Simulation summary

According to PBEsol, ordered Al0.5In0.5P0.5As0.5 in Pm has a density ρ of 4.281 g/cm^3, an average nearest-neighbor distance of 2.445 Å, an a-axis lattice constant of 5.764 Å, a unit-cell parameter b of 4.081 Å, a c-axis length of 8.169 Å and a β (conventional cell) of 90.00 degrees. According to WC, AuAg9In2 in Cmmm has a density of states N(E) averaged over approximately EF ± 0.4 eV of 0.295 states/eV per atom. At the rSCAN level, orthorhombic InS (010) in Pnnm (film thickness 5.3 Å) shows an electron work function of 4.8 eV. According to r2SCAN, a neutral vacancy on the P sublattice (next to 1 Al and 3 Ga) in ordered Ga0.25Al0.75P0.75As0.25 in R3m (periodic cell with 32 atoms) has a computed electronic gap between occupied and empty levels of 0.000 eV. At the PET-OMat-S (machine-learned potential) level, the (010) surface of C54 TiSi2 in Fddd (8.2 Å film) shows a γ_surf of 1.8 J/m2. At the MACE-MPA-0 (machine-learned potential) level, Zn5Se4Te in I-4m2 shows a volume of 25 Å^3/atom. According to PET-OMAD-S (machine-learned potential), GeSiCSn in P3m1 has a volume of 18 Å^3/atom. According to PBE, CoWP in Pnma has an a-axis lattice constant of 5.786 Å, a unit-cell parameter b of 3.754 Å, a c-axis length of 6.747 Å, a density ρ of 12.41 g/cm^3, an average nearest-neighbor distance of 2.251 Å and a shortest interatomic distance d_min of 2.186 Å. At the PBE level, ordered PtGe0.5Si0.5 (010) in Pmc21 (film thickness 12.2 Å) shows a γ_surf of 1.6 J/m2. According to rev-vdW-DF2, PbGe3STe3 in Pm (remark: doubtful) has an effective mass of electrons of 0.49 m0. According to PBEsol, alpha-cristobalite GaPO4 has an a-axis lattice constant of 7.004 Å, a unit-cell parameter b of 7.030 Å, a c-axis length of 6.954 Å, a density ρ of 3.195 g/cm^3, an average nearest-neighbor distance of 1.589 Å and a shortest interatomic distance d_min of 1.542 Å. Experiment gives it a = 6.967, b = 6.967, c = 6.866 Å (diffraction, on the paper's own axes) and a density of 3.26 g/cm³ (orthorhombic (pseudotetragonal), metastable modification, X-ray density). At the r2SCAN level, a neutral F vacancy (site 1 of 2) in Y2PF3 in Cmmm (24-atom cell) (remark: doubtful: the moment doesn't fit the electron count, so bands are partly filled on this k-mesh) shows a cell spin magnetic moment of 0.773 Bohr magnetons and a largest single-site spin moment (m_max) of 0.061 Bohr magnetons. At the PBEsol level, N-site O (next to 3 Al and 3 Sc) in Sc2AlN3 in P-3m1 (1 in every 12 substituted) shows an a-axis lattice constant of 3.068 Å, a c-axis length of 7.510 Å, an average distance from the dopant site to its 6 nearest neighbors of 2.204 Å and a relative change in mean atomic volume of -0.351 %. According to WC, AuCd3 in Pm-3m has a density of states N(E) averaged over approximately EF ± 0.4 eV of 0.246 states/eV per atom. At the PBEsol level, CrFeTe2 (11-20) in P-3m1 (film thickness 6.0 Å) (remark: doubtful) shows a degree of spin polarisation around EF of -31.22 %. According to PW91, strontiofluorite (SrF2) has a volume of 17 Å^3/atom. As measured, it has a volume of 16.26 Å³/atom (diffraction). According to WC, Al3In3WO12 in R3 (remark: doubtful: it includes the strain energy of another functional's geometry) has a formation energy referenced to the R-3 phases of Al6WO12 and In6WO12 of 48.93 meV per atom. At the r2SCAN level, NaCl-type NaI shows an a-axis lattice constant of 6.462 Å, a density ρ of 3.690 g/cm^3, an average nearest-neighbor distance of 3.231 Å and an average distance from Na to its 6 nearest neighbors of 3.231 Å. Experiment gives it a = 6.47 Å (fcc, 298 K) and a density of 3.67 g/cm³. At the PBEsol level, the (110) surface plane of orthorhombic tridymite (SiO2) in C2221 (film thickness 4.4 Å) shows a VBM depth below vacuum of 8.4 eV. Experiment gives SiO2 (amorphous) an ionisation energy of 9.4 eV. At the optB86b-vdW level, V3B2 in P4/mbm shows a computed band-gap energy of 0.0 eV. When it is measured, the band gap is 0 eV (metallic, no gap). At the PBEsol level, RuPt4 (001) in Immm (film thickness 6.9 Å) shows a density of states N(E) averaged over approximately EF ± 0.2 eV of 1.098 states/eV per atom. At the PBEsol level, the (100) surface of FeB-type TiSi in Pnma (16.3 Å film) (remark: doubtful: it includes the strain energy of another functional's geometry) shows a γ_surf of 2.6 J/m2. At the MACE-MPA-0 (machine-learned potential) level, SrCu2Ge2 (100) in I4/mmm (film thickness 8.4 Å) shows a γ_surf of 0.9 J/m2. At the PBE level, Hf2Ti7 (010) in Amm2 (film thickness 6.8 Å) shows an electron work function of 4.2 eV. At the WC level, VCo2Ni in R-3m shows a net magnetization of 0.1 μB per atom. According to revTPSS, neutral Al on the In site in ordered In0.25Al0.75As0.25P0.25Sb0.5 in Pmm2 (32-atom host supercell, chemical potentials taken from the elemental phases) (remark: doubtful: it includes the strain energy of another functional's geometry) has an E_f of -0.4 eV. According to PBE, α-GeTe has a computed width of the largest electronic gap close to EF of 0.409 eV and a computed electronic gap between occupied and empty levels of 0.409 eV. In the lab, it shows an optical gap of 0.5 eV. According to PBE, Tl2CdSnTe4 (100) in I-42m (film thickness 8.7 Å) has an average nearest-neighbor distance of 2.986 Å, an extent of the slab's atomic coordinates along the surface normal of 7.489 Å and a shortest interatomic distance d_min of 2.780 Å. At the RPBE level, In4AlGaAs6 in Cm shows an effective mass of electrons of 0.03 m0. At the r2SCAN level, ordered Mg0.5Zn0.5O (110) in P4/mmm (film thickness 17.0 Å) shows an average nearest-neighbor distance of 2.112 Å, an extent of the slab's atomic coordinates along the surface normal of 14.95 Å and a shortest interatomic distance d_min of 2.091 Å. According to LDA, 4Hb-TaSe2 (remark: doubtful: it includes the strain energy of another functional's geometry) has a formation energy per atom of -0.8 eV atom⁻¹. According to PBEsol, the (0001) surface of HfZr3 in P63/mmc (7.6 Å film) has an electron work function of 4.4 eV.